When Er2Fe3Al [#166] is calculated with DFT (r2SCAN), the formation energy is -0.2 eV per atom.
In experiments on MnSn2 (I4/mcm), the volume is 20.13 Å³/atom (diffraction). We ran r2SCAN, at 300 K with vibrations on MnSn2 [#140] and found that its volume at 300 K with vibrations by r2SCAN is 21.56 Å³ per atom.
When Zr2NiGe2 [C2/m] is calculated with DFT (r2SCAN), the root-mean-square Fermi velocity is 2.65 10⁵ m/s, the plasma frequency along a is 2.76 eV, the plasma frequency along b is 2.50 eV and the plasma frequency along c is 2.70 eV.
We ran r2SCAN+rVV10 on LiZn2InS4 [I-42m] and found that its lattice thermal conductivity along a at 300 K by the Boltzmann equation in r2SCAN is 13.16 W/(m K), its lattice thermal conductivity along b at 300 K by the Boltzmann equation in r2SCAN is 13.16 W/(m K), its lattice thermal conductivity along c at 300 K by the Boltzmann equation in r2SCAN is 12.73 W/(m K), its free path beyond which half of the heat is carried at 300 K by the Boltzmann equation in r2SCAN is 217.1 nm, its mean lattice thermal conductivity with one isotope of each element at 300 K by the Boltzmann equation in r2SCAN is 13.32 W/(m K) and its share of the heat-carrying phonons' scattering that is by four-phonon collisions at 300 K by the Boltzmann equation in r2SCAN is 11.6 %.
We ran phonons alone in r2SCAN, at 300 K on antiperovskite Pr3InN [#221] and found that its mean free path of electrons at 300 K in r2SCAN, with any correction for spin-orbit coupling is 8.4 nm and its phonon-limited resistivity at 300 K is 32.98 μΩ cm.
We ran derived from AMSET without the carriers' screening of phonons (r2SCAN's bands fitted to HSE06's, with spin-orbit coupling), and from the phonons' Boltzmann equation (r2SCAN) on LiZnInF6 [#150] and found that its peak figure of merit with electrons at 600 K for the lattice scaled from 300 K is 0.055.
When Li2CdO2 [#164] is calculated with Boltzmann equation in r2SCAN, the share of the lattice thermal conductivity that is tunnelling between modes at 300 K by the Boltzmann equation in r2SCAN is 5.57 %, the ratio of the best direction's lattice thermal conductivity to the worst's at 300 K by the Boltzmann equation in r2SCAN is 1.31, the lattice thermal conductivity in its worst direction at 300 K by the Boltzmann equation in r2SCAN is 5.49 W/(m K), the mean width of the phonons, as a share of their frequency, at 300 K by the Boltzmann equation in r2SCAN is 3.61 % and the mean lattice thermal conductivity at 300 K by the Boltzmann equation in r2SCAN is 6.64 W/(m K).
When RaTi2O5 [#5] is calculated with Boltzmann equation in r2SCAN, the mean width of the phonons, as a share of their frequency, at 300 K by the Boltzmann equation in r2SCAN is 8.04 %.